Simulation summary

With PBEsol, we obtain for MgPdF6 (R-3) a calculated minimum vertical band gap of 1.925 eV.
Calculations on B-Ta2O5(001) surface (13.4 Å thick film) with HSE06 yield a calculated minimum vertical band gap of 4.391 eV. In the lab, bulk Ta2O5 (Amm2) shows a band gap of 4.0 eV (powder, diffuse reflectance).